alpha-quartz GeO2 / MACE-MPA-0 (machine-learned potential) / shear modulus (Hill average): 26.09 GPa / Young's modulus (Hill average): 64.64 GPa / elastic constant C11: 62.83 GPa / elastic constant C12: 23.03 GPa / elastic constant C13: 26.75 GPa / elastic constant C33: 102.6 GPa [experimental value: C11 = 64 GPa (single crystal, Brillouin scattering), C12 = 22 GPa (single crystal, Brillouin scattering), C13 = 32 GPa (single crystal, Brillouin scattering), C33 = 118.8 GPa (single crystal, Brillouin scattering); GeO2 (amorphous): shear modulus = 18 GPa, Young's modulus = 43.1 GPa]
Ge2SbAuTe5 (P3m1) / DFT-r2SCAN (remark: doubtful: it includes the strain energy of another functional's geometry) / energy of formation: 0.00 eV per atom
h-GaTe, 2D sheet, 3 layers / DFT-PBE / theoretical smallest direct gap: 1.143 eV [experimental value: GaTe (P63/mmc): smallest direct gap = 1.45 eV (film, optical transmission)]
rock salt CrN (Fm-3m), (1 1 0) facet, 4.3 Å film / DFT-PBEsol (remark: not the ground state) / density of states within about 0.2 eV of the Fermi level: 0.799 states/eV per atom / spin polarisation near the Fermi level: 51.39 % / largest spin moment on one atom: 2.126 μB
AlCl3 (C2/m), sheet, 2 layers / r²SCAN+D4 / ionization potential: 8.21 eV
ordered Hf0.5Ti0.5Si (Pmn2_1), (1 0 0) facet, 7.4 Å film / DFT-PBEsol / surface energy: 2.14 J/m²
SnCSi10 (Cm) / GFN1-xTB (tight binding) / highest zone-centre vibration of the computed cell: 601.8 cm⁻¹
beta-LiPb, (1 1 0) facet, 22.7 Å film / DFT-PBE / theoretical band gap: 0.00 eV